Calculated properties

Co5NiCu (I4mm); SevenNet-0 (machine-learned potential); elastic stiffness coefficient c44: 69.13 GPa; Voigt-Reuss-Hill Poisson ratio ν_VRH: 0.374; polycrystalline longitudinal sound velocity: 5.495 km/s; shear sound speed (polycrystalline): 2.462 km/s; Debye temperature ΘD from the average sound velocity: 370.6 K
C7H5IO2 (P21); PET-OMat-S+D3(BJ) (machine-learned potential); cell volume per atom: 11.5 Å3/atom [expt.: volume = 11.98 Å³/atom (153 K, diffraction)]
ordered Al0.625Ga0.375P0.75Sb0.25 (Cm); PET-OMAD-S (machine-learned potential); Debye temperature ΘD from the average sound velocity: 372.9 K
InAl5SbAs5 (Pmm2); DFT-HSE06; me*: 0.29 m0
SrRhHgGa2 (P4/mmm); DFT-PBEsol; elastic stiffness coefficient c33: 184.7 GPa; elastic stiffness coefficient c44: 1.18 GPa; Voigt-Reuss-Hill Poisson ratio ν_VRH: 0.371
Pt5InGe (P4/mmm); DFT (LDA); enthalpy of formation: -0.40 eV/atom
ZrV2N (Cmmm); WC; enthalpy of formation: -0.81 eV/atom
Si2H2Cl4 (P21/c); EV93; calculated band gap Eg: 5.03 eV
Al2AsSb (Aem2); PBE0; calculated minimum direct band gap: 2.363 eV
GaBiTa2O8 (Cm); DFT-r2SCAN; cell volume per atom: 12.6 Å3/atom
Mg3SSe2 (Immm); DD-RSH-CAM; strong-absorption onset (α = 10 μm⁻¹): 5.007 eV; reflectivity at 589 nm: 16.98 %; RI at 589 nm: 2.402; extinction coefficient at 589 nm: 0.000; RI at 193 nm: 3.602; extinction coefficient at 193 nm: 1.846
ordered Ta0.5Nb0.5Co2 (P-3m1); DFT-PBEsol (remark: doubtful: two programs disagree under PBEsol); net magnetic moment μ: 0.20 μB per atom
AuCrTe2 (Cm), on the lattice of AgCrTe2; DFT-HSE06; calculated band gap Eg: 0.00 eV
VPt (Pm-3m); MACE-MPA-0 (machine-learned potential); cell volume per atom: 15.1 Å3/atom [expt.: VPt (P4/mmm): volume = 14.08 Å³/atom (diffraction)]
ordered La2Ru2Al0.5Ga0.5 (C2), +2.4% biaxial strain in the (100) plane, other dimensions held; DFT-r2SCAN; average distance from each atom to its closest neighbor: 2.600 Å; minimum first-shell distance around Ru: 2.573 Å; maximum distance from Ru to its first-shell neighbors: 3.296 Å
Al3RhCo4Ir4 (P2/m); DFT-r2SCAN; ρ: 12.48 g/cm3; average distance from each atom to its closest neighbor: 2.520 Å; a-axis lattice constant: 5.152 Å; unit-cell edge length b: 4.032 Å; unit-cell parameter c: 7.807 Å; β (conventional cell): 102.9 °
Ti2C (P-3m1), on the lattice of Zr2C; DFT-r2SCAN; density of states within about 0.2 eV of the Fermi energy: 0.973 states/eV per atom; mean Fermi velocity ⟨vF⟩: 2.172 10⁵ m/s
ScSbSe3 (P21/m), -0.8% biaxial strain in the (001) plane; HSE06+D3; calculated band gap Eg: 1.13 eV
W5Se8 (C2/m); DFT-r2SCAN; ρ: 10.00 g/cm3; average distance from each atom to its closest neighbor: 2.508 Å; a-axis lattice constant: 11.79 Å; unit-cell edge length b: 7.248 Å; unit-cell parameter c: 8.374 Å; β (conventional cell): 134.0 °
CH6N4O4 (P21/c), at 4 GPa; rVV10 (remark: doubtful); reciprocal of the direction-averaged inverse hole effective mass: 2.195 m0
Pt2PdMn3 (P3m1), spins ferromagnetic; DFT-HSE06; calculated band gap Eg: 0.00 eV
SrTiPb2O6 (F-43m); SevenNet-0 (machine-learned potential); enthalpy of formation: -1.99 eV/atom
Pt2PdNi3 (P2/m); MACE-MPA-0 (machine-learned potential); bulk modulus B0: 208 GPa
ordered K0.25Rb0.75LiTe (I4mm), -0.5% biaxial strain in the (001) plane; DFT (LDA); me*: 0.23 m0